Calculated properties

* spinel MgV2O4 in Fd-3m: DFT (PBE) calculated minimum direct band gap 0.21 eV
* MgVSiO4 in #74: r2SCAN meta-GGA calculated minimum direct band gap 1.76 eV
* KCaSb in #216: HSE06 hybrid DFT calculated minimum direct band gap 2.31 eV
* MnFe2O4 (Mn ferrite) in #74: HSE06 hybrid DFT calculated minimum direct band gap 2.39 eV, theoretical density 5.03 g cm⁻³, decomposition energy ΔEd (compound minus competing phases) 33 meV/atom; vs expt.: MnFe2O4 (Fd-3m): density = 4.99 g/cm³ (polycrystal, X-ray density)
* Cs3Lu5Sb6 in F222: HSE06 hybrid DFT calculated minimum direct band gap 1.01 eV, calculated electronic band gap Eg with SOC included 1.01 eV
* RbNbF6 (rubidium hexafluoroniobate) in #63: DFT (PBE) calculated minimum direct band gap 5.64 eV
* thallium indium disulfide-II: HSE06 hybrid DFT calculated minimum direct band gap 1.90 eV; vs expt.: TlInS2 (monoclinic layered, C2/c): smallest direct gap = 2.28 eV (300 K, optical measurements)
* Zn2Mn3O8 in #166: HSE06 hybrid DFT calculated minimum direct band gap 2.74 eV
* Mo2(OH)Cl5 in #6: HSE06+D3 calculated minimum direct band gap 2.97 eV, theoretical density 3.46 g cm⁻³
* LiVMoO6 in #8: r²SCAN+rVV10 calculated minimum direct band gap 3.07 eV
* K2PtAs2 in #63: r2SCAN meta-GGA calculated minimum direct band gap 1.55 eV
* CsRbTeO3 in #173: DFT (PBE) calculated minimum direct band gap 3.93 eV
* ScCl3 (scandium(III) chloride) in #176: r²SCAN+D4 calculated minimum direct band gap 3.62 eV
* ZrSe3 (zirconium triselenide) in #11: DFT (PBE) calculated minimum direct band gap 0.62 eV
* Mg4SiP4 in #215: HSE06 hybrid DFT calculated minimum direct band gap 0.11 eV
* Ba2CoSbO6 in #15: r²SCAN+U calculated minimum direct band gap 1.37 eV
* NaAlTe2 in #140: HSE06 hybrid DFT calculated minimum direct band gap 2.06 eV
* KHBPO5 in #1: HSE06 hybrid DFT calculated minimum direct band gap 8.24 eV
* Cs2NaGaBi2 in #72: DFT (PBE) calculated minimum direct band gap 0.28 eV
* BaSr2Ta2O8 in #166: HSE06 hybrid DFT calculated minimum direct band gap 5.86 eV, theoretical density 6.29 g cm⁻³, decomposition energy ΔEd (compound minus competing phases) 79 meV/atom
* Cs2RbYF6 in Fm-3m: HSE06 hybrid DFT calculated minimum direct band gap 8.44 eV
* VOF (vanadium(III) oxyfluoride) in #33: r²SCANh calculated minimum direct band gap 1.14 eV, theoretical density 4.45 g cm⁻³; vs expt.: VOF (rutile, P42/mnm): density = 4.41 g/cm³ (X-ray density, X-ray cell)
* SrCaSbH in Cmcm: HSE06 hybrid DFT calculated minimum direct band gap 2.04 eV, theoretical density 3.99 g cm⁻³, decomposition energy ΔEd (compound minus competing phases) -54 meV/atom
* Na3Li5Fe4O12 in #12: r²SCAN+U calculated minimum direct band gap 1.26 eV
* Rb2CuSbCl6 in #225: HSE06 hybrid DFT calculated minimum direct band gap 2.85 eV
* CsUF6 (cesium hexafluorouranate(V)) in #148: r2SCAN meta-GGA calculated minimum direct band gap 2.13 eV
* LuAuSe2 in #62: HSE06 hybrid DFT calculated minimum direct band gap 2.57 eV
* alpha-LaS2 in P21/c: HSE06 hybrid DFT calculated minimum direct band gap 1.64 eV
* FrCuF3 in Pbcn: r2SCAN meta-GGA calculated minimum direct band gap 1.64 eV
* Y2Te2S in #166: HSE06 hybrid DFT calculated minimum direct band gap 1.76 eV
* Ba2Sc2O5 in #123: r2SCAN meta-GGA calculated minimum direct band gap 1.92 eV
* demicheleite-(I) (BiSI) in Pnma: HSE06 hybrid DFT calculated minimum direct band gap 2.43 eV; vs expt.: smallest direct gap = 1.63 eV (room-temperature photoluminescence peak)